DFT results

trigonal Hf₂NbO₆ in P3̄m1 (-3.6% uniaxial deformation along [0001], cell otherwise fixed) was studied in PBE, where its average nearest-neighbor distance equals 2.140 Å, its shortest bond length from Hf to its first coordination sphere equals 2.146 Å and its maximum first-shell bond length around hafnium equals 2.174 Å.

TaNbCo3Ga in P-6m2 (-0.8% uniaxial strain along [0001]) was studied in PBE, where its lattice parameter a equals 4.918 Å, its unit-cell edge length c equals 7.610 Å, its density equals 10.84 g cm⁻³, its average nearest-neighbor distance equals 2.494 Å, its shortest bond length from Ga to its first coordination sphere equals 2.405 Å and its maximum first-shell bond length around gallium equals 2.409 Å.

Within rSCAN, monoclinic Pt₄TiSi₃ in Pm is found to have a theoretical Eg of 0.0 eV.

Within MACE-MPA-0 (machine-learned potential), Hg3CdS2Te2 in P4/mmm (at 6 GPa) is found to have an atomic volume of 23 Å³/atom.

monoclinic Sn₂Ge₂SSe₇ in Cm (+1% axial strain in the [001] direction) was studied in PBE+D3(BJ), where its atomic volume equals 24 Å³/atom.

hexagonal CoAg₃ in P6̄m2 ((0001) in-plane biaxial strain of +2%) was studied in RPBE, where its magnetic moment per atom equals 0.5 Bohr magnetons per atom.

monoclinic ordered Sn₀.₂₅Ge₀.₁₂₅Si₀.₆₂₅ in Cm was studied in PET-MAD-S 1.6 (machine-learned potential), where its atomic volume equals 24 Å³/atom.

As measured, SrI2 (Pbca) has a density of 4.55 g/cm³. cubic strontium iodide (SrI₂) in Fm3̄m was studied in r2SCAN, where its lattice parameter a equals 8.044 Å, its density equals 4.358 g cm⁻³, its average nearest-neighbor distance equals 3.483 Å, its shortest bond length from I to its first coordination sphere equals 3.483 Å and its maximum first-shell bond length around iodine equals 3.483 Å.

hexagonal TaVN₂ in P6̄ (-0.75% axial strain in the [0001] direction) was studied in SevenNet-0 (machine-learned potential), where its E(ε) − E(0) equals 0.591 meV atom⁻¹ and its stress along the uniaxial loading direction (positive for tension) equals -2.448 GPa.

Within PET-MAD-S 1.6 (machine-learned potential), NiSi2 in Fm-3m (+3% uniaxial strain along [001]) is found to have an E(ε) − E(0) of 6.119 meV atom⁻¹ and a stress along the uniaxial loading direction (positive for tension) of 4.891 GPa.

MgZn3S4 in P3m1 was studied in PBEsol, where its elastic stiffness c33 equals 133.7 GPa and its elastic stiffness c44 equals 21.58 GPa.

As measured, CuInTe2 (chalcopyrite, I-42d) has a density of 6.1 g/cm³. Within PBE, CuAu-type copper indium telluride is found to have a lattice parameter a of 4.469 Å, a unit-cell edge length c of 6.282 Å, a density of 5.739 g cm⁻³ and an average nearest-neighbor distance of 2.676 Å.

PbSnO2 in R3m (-3% biaxial strain in the (0001) plane) was studied in r2SCAN, where its E(ε) − E(0) equals 14.48 meV atom⁻¹ and its average in-plane stress (tensile positive) equals -4.385 GPa.

hexagonal CoPtCu₆ in P6̄m2 ((0001) in-plane biaxial strain of +1.5%) was studied in EAM (force field), where its E(ε) − E(0) equals 4.623 meV atom⁻¹ and its average in-plane stress (tensile positive) equals 4.001 GPa.

Measurements on ZrO2 (P42/nmc) find a volume of 11.16 Å³/atom (diffraction). tetragonal zirconia (ZrO₂) in P4₂/nmc was studied in PW91, where its atomic volume equals 11 Å³/atom.

CuPt-type In₀.₅Ga₀.₅P ((0001) in-plane biaxial strain of -0.75%) was studied in GFN1-xTB (tight binding), where its atomic volume equals 24 Å³/atom.

An atomically thin sheet of iron(II) bromide (FeBr₂) (cell parameters taken from FeCl₂) was studied in PBEsol, where its magnetic moment per atom equals 1.3 Bohr magnetons per atom.

Experimentally, TiNiSi (Pnma) has a volume of 13.19 Å³/atom (diffraction). Within PET-OMat-S (machine-learned potential), half-Heusler TiNiSi is found to have an atomic volume of 14 Å³/atom.

PtLi4 in Im-3m was studied in r2SCAN, where its density equals 3.853 g cm⁻³, its average nearest-neighbor distance equals 2.498 Å, its lattice parameter a equals 5.770 Å and its avg. NN distance at the Li site (2 neighbors) equals 2.498 Å.

trigonal MoSeTe in P3m1 was studied in PBE+D3(BJ), where its atomic volume equals 22 Å³/atom.

monoclinic SnGeSeTe in Pm (under 0.5 GPa) was studied in HSE06@PBE, where its theoretical Eg equals 0.5 eV.

cubic Ca₃Au₈ in Im3̄m was studied in SCAN, where its mean density of states in a window of roughly ±0.4 eV centred on EF equals 0.383 states/eV per atom.

Experimentally, YSe (Fm-3m) at ambient pressure has a volume of 23.19 Å³/atom (diffraction). NaCl-type yttrium monoselenide (under 4 GPa) was studied in r2SCAN, where its atomic volume equals 23 Å³/atom.

Within revPBE, monoclinic ordered GaP₀.₅As₀.₅ in Pm (remark: doubtful: it includes the strain energy of another functional's geometry) is found to have a formation energy per atom of -0.4 eV per atom.